1. V2CAs MAX phase: PBE volume 11.9 Å³/atom
2. LiCrGe2O6 (space group C2/c, monoclinic): r2SCAN (remark: the magnetic order is undecided) largest atomic moment 2.36 μB, magnetisation 0.31 T, lead of parallel spins over the best other order 0.0 meV per magnetic atom; vs experimental value: LiCrGe2O6 (P21/c): ordered moment 2.33 μB (for Cr)
3. RbAu (space group Pnma, orthorhombic): r²SCAN+rVV10 net moment 0.00 μB/atom
4. beta-Li3PO4 (space group Pmn21): r2SCAN energy of formation -2.59 eV/atom; vs experimental value: formation enthalpy -2096 kJ/mol, or -2.715 eV/atom (powder, 298.15 K, evaluated thermochemical data)